How well do first-principles methods describe C6H6AgN3O5 (P-1)?

Volume
- measured: 9.90 Å³/atom (173 K, diffraction)
- calculated, r2SCAN+rVV10: 9.42 Å³/atom